## Mg$_3$Ir$_2$Cu (Cmmm, #65)
mBEEF results
mean atomic volume: 14.5 Å3/atom

## Al$_4$GaP$_4$As (Imm2, #44)
DFT (PBEsol) results
mean atomic volume: 20.8 Å3/atom

## Zr$_3$C$_2$ (P$\bar{3}$m1, #164)
DFT (LDA) results
mean atomic volume: 15.0 Å3/atom

## In$_2$Ga$_2$PAs$_3$ (P3m1, #156), P = 4 GPa
DFT (PBEsol) results
mean atomic volume: 23.4 Å3/atom

## SbNO (Cc, #9)
rev-vdW-DF2 results
mean atomic volume: 19.7 Å3/atom

## ZrPdAg (I4mm, #107)
PET-OMat-S (machine-learned potential) results
mean atomic volume: 18.3 Å3/atom

## CaMg2Zn3 (P4/mmm)
DFT (PBEsol) results
mean atomic volume: 19.1 Å3/atom

## CdHfN$_2$ (R$\bar{3}$m, #166)
DFT (r2SCAN) results
mean atomic volume: 12.7 Å3/atom

## fluorite ThO$_2$, P = 3 GPa
PET-MAD-S 1.6 (machine-learned potential) results
mean atomic volume: 14.4 Å3/atom
experiment: ThO2 (Fm-3m) at ambient pressure: volume = 14.57 Å³/atom (diffraction)

## PS$_2$ (C2/m, #12)
r2SCAN+D3(BJ) results
mean atomic volume: 19.1 Å3/atom

## Cs2RbWF6 (Fm-3m)
PET-MAD-S 1.6 (machine-learned potential) results
mean atomic volume: 20.5 Å3/atom

## Cs$_2$KRbAu$_4$Se$_4$ (Imm2, #44), ε_[100] = -1%, uniaxial
MACE-MPA-0 (machine-learned potential) results
remark: doubtful: it relaxed to a cell whose proportions differ from the given one's by over 8%
mean atomic volume: 37.6 Å3/atom

## AgNiP (I4/mmm, #139)
PET-OMat-S (machine-learned potential) results
mean atomic volume: 14.5 Å3/atom

## Ca$_2$BiBr (R$\bar{3}$m, #166)
hybrid DFT (HSE06) results
mean atomic volume: 33.4 Å3/atom

## Ni$_2$AuIn$_3$ (Cmmm, #65)
DFT (r2SCAN) results
mean atomic volume: 18.7 Å3/atom

## TiAu3 (Pm-3m)
hybrid DFT (HSE06) results
mean atomic volume: 17.6 Å3/atom

## InGa$_3$NP$_2$As (Pmm2, #25), biaxial ε$_∥$ = +3%, (001) plane
MACE-MPA-0 (machine-learned potential) results
mean atomic volume: 20.5 Å3/atom

## In$_2$SnS (I$\bar{4}$2d, #122), ε_[110] = +2.25%, uniaxial
DFT (r2SCAN) results
mean atomic volume: 31.3 Å3/atom

## SrZnInGe$_2$ (Imm2, #44)
rSCAN results
mean atomic volume: 22.9 Å3/atom

## Ba$_4$LiZn (P4/mmm, #123)
PET-OMat-S (machine-learned potential) results
mean atomic volume: 46.3 Å3/atom

## TiZr$_2$Pt (Ama2, #40)
hybrid DFT (HSE06) results
mean atomic volume: 18.6 Å3/atom

## zinc-blende SrO (F$\bar{4}$3m, #216)
DFT (r2SCAN) results
mean atomic volume: 21.8 Å3/atom
experiment: SrO (Fm-3m): volume = 17.18 Å³/atom (diffraction)

## NiAg$_5$ (Cmmm, #65)
hybrid DFT (HSE06) results
mean atomic volume: 16.5 Å3/atom

## Ta$_4$WMo (Amm2, #38)
EAM (force field) results
mean atomic volume: 17.2 Å3/atom